Calculated properties

* hexagonal Bi2Tl (space group P6/mmm): PBEsol with spin–orbit coupling electron phonon coupling lambda 1.56, three lowest branches share of lambda 54 %, superconducting temperature 5.5 K, superconducting temperature anisotropic 5.6 K, superconducting temperature by McMillan's formula 5.1 K, superconducting temperature by Allen and Dynes formula 5.7 K; vs experiment: electron–phonon coupling constant = 1.63 (tunnelling, quoted from Dynes), superconducting temperature = 6.4 K
* alpha-Bi2Pd (space group C2/m): PBEsol with spin–orbit coupling electron phonon coupling lambda 0.51, three lowest branches share of lambda 31 %, superconducting temperature 0.61 K, superconducting temperature anisotropic 0.62 K, superconducting temperature by McMillan's formula 0.69 K, superconducting temperature by Allen and Dynes formula 0.71 K; vs experiment: electron–phonon coupling constant = 0.54 (alpha, monoclinic centrosymmetric, single crystal, by McMillan's formula, heat capacity with McMillan analysis), superconducting temperature = 1.7 K
* monoclinic Ni4GeSi3 (space group P21/m): PBEsol electron phonon coupling lambda 0.21, three lowest branches share of lambda 15 %, superconducting temperature 0.00 K, superconducting temperature anisotropic 0.00 K, Sommerfeld coefficient with phonon enhancement 5.9 mJ/(K² mol of formula units), states of both spins at Fermi level 0.26 per eV per atom
* shandite-type Ni3Sn2S2 (space group R-3m): PBEsol with spin–orbit coupling electron phonon coupling lambda 0.39, three lowest branches share of lambda 22 %, superconducting temperature 0.20 K, superconducting temperature anisotropic 0.23 K, superconducting temperature by McMillan's formula 0.23 K, superconducting temperature by Allen and Dynes formula 0.23 K